Simulation summary

r2SCAN predicts that Ca3YSi4 in No. 25 has a calculated density of 2.90 g/cm^3, a ΔE vs. competing phases of 24 meV per atom, a cohesive energy per atom of 4.30 eV atom⁻¹ and a Fermi-level density of states of 0.41 per eV per atom.
r2SCAN+rVV10 gives Sb2O3 in Fd-3m an incompressibility of 25 GPa. In experiments on it, the bulk modulus is 20 GPa (powder, X-ray diffraction in a diamond anvil cell).
r2SCAN predicts that SrZn2As2 in No. 164 (temperature: 300) has a phonon thermal conductivity κph in the direction where it is highest, from the Boltzmann equation with r2SCAN at 300 K of 5.87 W m⁻¹ K⁻¹, a r2SCAN-BTE orientationally averaged lattice thermal conductivity at 300 K in the isotopically pure limit of 5.05 W m⁻¹ K⁻¹, a proportion of heat-carrying phonon scattering due to four-phonon interactions in an r2SCAN BTE calculation at 300 K of 7.5 %, a Λ at κ_cum/κL = 0.5 (r2SCAN phonon BTE, 300 K) of 45.8 nm, a lattice thermal conductivity κa at 300 K from r2SCAN BTE calculations of 5.87 W m⁻¹ K⁻¹ and a b-axis lattice thermal conductivity at 300 K from the Boltzmann transport equation with r2SCAN of 5.87 W m⁻¹ K⁻¹.
PBEsol+DMFT at 600 K with U = 7 eV and no U on the anions gives double perovskite Bi2NiMnO6 in No. 14 (u: 7.0, double counting: following, bands: pbesol, kelvin: 600, wavelength: 633) a band gap in the paramagnetic state (DMFT optics) of 1.6 eV, a 633 nm optical reflectivity within DMFT of 31 %, an optical absorption coefficient α at λ = 633 nm (DMFT) of 4.6 per μm, a photon energy at which an insulator's DMFT absorption coefficient reaches 5 μm⁻¹ of 2.0 eV and a solar-weighted absorptance of the 200-nm-thick insulator film from dynamical mean-field theory of 41 %.
r2SCAN+D3 gives (SF3)(BF4) in No. 186 an incompressibility of 12 GPa.
r2SCAN gives MgPTe3 in No. 148 a calculated density of 4.62 g/cm^3, a ΔE vs. competing phases of 35 meV per atom and a cohesive energy per atom of 2.77 eV atom⁻¹.
r2SCAN, with independent particles gives Ti3W2ReSi12 in C222 a film extinction coefficient at 365 nm of 2.45 and a Re(ñ) of the film at 365 nm of 4.02.
HSE06 gives ScOF in No. 11 a theoretical direct band gap of 6.43 eV.
r2SCAN gives Al2WN4 in No. 122 a formation enthalpy of -1.03 eV atom⁻¹.
r2SCAN predicts that chalcopyrite CuAlSe2 in No. 122 has a min. mode Gruneisen parameter at Γ (wavenumbers over 50 cm⁻¹) of -0.97, a mode Grüneisen parameter of the highest-frequency zone-center phonon of 1.17, a pressure derivative of the highest zone-centre vibrational frequency of 5.95 cm⁻¹ per GPa, a highest zone-centre vibrational wavenumber excluding the longitudinal-optical (LO) shift of 367 cm^-1, a pressure coefficient of the highest-frequency Raman mode of 5.95 cm⁻¹ per GPa and a bulk modulus from hydrostatic compression of 72 GPa.
r2SCAN+rVV10 predicts that GeSi3S8 in P-4 has a formation enthalpy of -0.66 eV atom⁻¹.
r2SCAN, of the electrons alone, at long wavelengths predicts that NaLiYScSeS3 in R3m has a refraction index of 2.373 and a Δn of 0.335.
r2SCAN predicts that CsSrBiO3 in No. 198 has a theoretical direct band gap of 4.00 eV.
r2SCAN predicts that BaCo2Al9 in P6/mmm has a total magnetic moment per atom of 0.00 μ_B/atom.
PBEsol predicts that Ti4SiP3 in No. 187 has a modulus of elasticity in shear of 57 GPa and an elastic modulus (E) of 152 GPa.
DD-RSH-CAM with spin-orbit coupling predicts that MnRhZr2Te2 in No. 115 has a theoretical smallest vertical gap relative to the band gap Eg, both from DD-RSH-CAM of 0.69 eV.